Calculated properties

monoclinic sodium hydroxide in P2<sub>1</sub>/m was studied in HSE06@PBE, where its calculated band gap equals 4.58 eV.
YScN2 in P3m1 was studied in B3LYP (remark: doubtful: the step to a band edge, which was taken from another method's bands, may not hold here), where its calculated band gap equals 1.32 eV.
Within revTPSS, CeZrNi4 in F-43m is found to have a calculated band gap of 0.00 eV.
Sn<sub>2</sub>Pt<sub>2</sub>S<sub>7</sub>Se in Cm ([100] axis strained uniaxially by +3%) was studied in r²SCAN+D3(BJ), where its calculated band gap equals 1.35 eV.
Within revPBE+D3(BJ), Ga4AlP5 in Imm2 (-2.4% biaxial strain in the (001) plane) is found to have a calculated band gap of 1.46 eV.
Within PW91, tetragonal tungsten disilicide in I4/mmm (-2.4% biaxial strain parallel to (001)) is found to have a calculated band gap of 0.00 eV. Experiment gives WSi2 (hexagonal, P6222) a band gap of 0.4 eV (film, resistivity vs temperature).
Within r²SCAN+D4, lithium fluoride is found to have a calculated band gap of 10.69 eV. As measured, it has a band gap of 13.7 eV (rock salt, mostly low-temperature values).
Nb2O5 in I4/mmm was studied in HSE06@PBE, where its calculated band gap equals 2.90 eV. In experiments on Nb2O5 (phase not stated), the band gap is 3.4 eV (n-type).
Within rSCAN, InAlO<sub>3</sub> in R3c (+0.75% biaxial strain parallel to (0001)) is found to have a calculated band gap of 3.01 eV.
Within HSE06@PBE, LuBiAl<sub>2</sub>O<sub>6</sub> in P4/mmm is found to have a calculated band gap of 4.27 eV.
zinc-blende hafnium monocarbide was studied in RPBE+SOC, where its calculated band gap equals 0.19 eV.
Within DFT (r2SCAN), double perovskite strontium magnesium tungstate in I4/m ([001] axis strained uniaxially by +1%) is found to have a calculated band gap of 3.31 eV. As measured, unstrained Sr2MgWO6 (I4/m) has a band gap of 3.6 eV (powder, diffuse reflectance).
Within HSE06+D3(BJ), HfZrSiGeO<sub>8</sub> in Cm is found to have a calculated band gap of 5.39 eV.
Ge<sub>2</sub>Sb<sub>2</sub>S<sub>5</sub> in Cm was studied in HSE06@PBE, where its calculated band gap equals 0.49 eV.
Within r²SCAN+D4, Cu2ClI in P4mm is found to have a calculated band gap of 1.43 eV.
Within PBE0@PBE, ordered Sn<sub>0.25</sub>Ge<sub>0.75</sub>O<sub>2</sub> in Cmmm ([001] axis strained uniaxially by -4.5%) is found to have a calculated band gap of 3.80 eV.
V<sub>2</sub>CO in P-6m2 was studied in WC, where its calculated band gap equals 0.00 eV.
orthorhombic NiGe in Pnma (+2.25% shear strain between [010] and [001]) was studied in DFT (LDA), where its calculated band gap equals 0.00 eV.
ordered AlP<sub>0.5</sub>As<sub>0.5</sub> in P3m1 ([0001] axis strained uniaxially by +3%) was studied in GW (G0W0 from PBE), where its calculated band gap equals 1.78 eV.
Within revTPSS, HfTiS4 in P-3m1 (-1% biaxial strain in the (0001) plane) (remark: doubtful: the gap is so narrow that the bands may be crossed or inverted) is found to have a calculated band gap of 0.12 eV.
Within PBE+rVV10L, Cd<sub>3</sub>S<sub>2</sub>Se in P2/m (-0.8% biaxial strain parallel to (001)) is found to have a calculated band gap of 0.00 eV.
Within DFT (LDA), HfSn3Se8 in P-3m1 (-3.6% biaxial strain in the (0001) plane, other dimensions held) (remark: doubtful: the gap is so narrow that the bands may be crossed or inverted) is found to have a calculated band gap of 0.02 eV.
PbBrI in F-43m (under 4 GPa pressure) was studied in DFT (PBEsol), where its calculated band gap equals 1.94 eV.
Within DFT (PBE), RbCuInN2 in P-4m2 is found to have a calculated band gap of 0.00 eV.